First-principles data

HSE06 hybrid DFT run on NaLiH4O2BrI (space group Pm) finished: calculated minimum direct energy gap = 4.885 eV
HSE06 hybrid DFT run on Ga2PBi (space group I-42d) finished: calculated minimum direct energy gap = 0.412 eV
r2SCAN50 run on Mg2HfO4 (space group C2/m), -2.25% (100) biaxial strain, out-of-plane dimension fixed finished: calculated minimum direct energy gap = 8.977 eV
HSE06 hybrid DFT run on ZnGeN2 (space group I-42d) finished: calculated minimum direct energy gap = 3.017 eV; vs expt.: ZnGeN2 (Pna21): band gap 3.2 eV (powder, diffuse reflectance at room temperature)
evGW0@r2SCAN run on KCaCO3F (space group P-6m2) finished: calculated minimum direct energy gap = 7.428 eV
sX-LDA run on Cd2Be2S3Se (space group R3m), -1.5% strain applied along the [1-100] axis finished: calculated minimum direct energy gap = 2.143 eV
SOGGA11-X run on Ba2AgN (space group R3m) finished: calculated minimum direct energy gap = 2.373 eV
HSE06 hybrid DFT run on SrAgSCl (space group P4/nmm), +1.2% uniaxial strain along [001] finished: calculated minimum direct energy gap = 2.136 eV
PBE0@PBE run on GaAlAs2 (space group P3m1) finished: calculated minimum direct energy gap = 2.185 eV
WC+SOC run on K2AuH (space group R-3m) finished: calculated minimum direct energy gap = 2.160 eV
HSE06 hybrid DFT run on In2O3 (space group R-3) finished: calculated minimum direct energy gap = 2.790 eV; vs expt.: In2O3 (Ia-3): band gap 2.61 eV
DD-r2SCANH run on MgZn7O8 (space group P3m1), (0001) plane strained biaxially by -1.5% finished: calculated minimum direct energy gap = 3.807 eV
r2SCAN meta-GGA run on Sn2STe3 (space group Cm) finished: calculated minimum direct energy gap = 0.611 eV
HSE06 hybrid DFT run on Al3BP4 (space group R3m) finished: calculated minimum direct energy gap = 1.979 eV
HISS+SOC run on In5PAs4 (space group Imm2) finished: calculated minimum direct energy gap = 0.878 eV, hole conductivity effective mass (directional harmonic mean) = 0.111 m_0
MS1 run on Ca3PbS4 (space group P4/mmm), pressure: 4 GPa finished: calculated minimum direct energy gap = 1.235 eV
DD-RSH-CAM run on MgHgO2 (space group R-3m), -1% strain applied along the [1-100] axis finished: calculated minimum direct energy gap = 4.647 eV
DD-RSH-CAM run on KNa2PO3S (space group Cm), (001) plane strained biaxially by -0.5% finished: calculated minimum direct energy gap = 7.744 eV
DFT (PBEsol) run on Mg4CdZnO6 (space group P-3m1), -1.6% strain applied along the [0001] axis finished: calculated minimum direct energy gap = 2.300 eV
evGW0@r2SCAN run on Sr2BiSbO6 (space group R-3), pressure: 2 GPa finished: calculated minimum direct energy gap = 4.622 eV
TASK run on ZnGa2GeN4 (space group I-42m) finished: calculated minimum direct energy gap = 2.696 eV; vs expt.: ZnGa2GeN4 (alloy, P63mc): band gap 3.02 eV
r2SCANh run on CdZnSe2 (space group Pmc21) finished: calculated minimum direct energy gap = 1.956 eV; vs expt.: CdZnSe2 (alloy, F-43m): band gap 2.1 eV (experimental value quoted from Adachi's 2009 compilation)
HISS run on hawleyite (CdS), +2% strain applied along the [001] axis finished: calculated minimum direct energy gap = 2.531 eV; vs expt.: unstrained CdS (sphalerite, F-43m): band gap 2.42 eV (298 K)
HSE06 hybrid DFT run on LaSi2NbO8 (space group I-4m2) finished: calculated minimum direct energy gap = 3.892 eV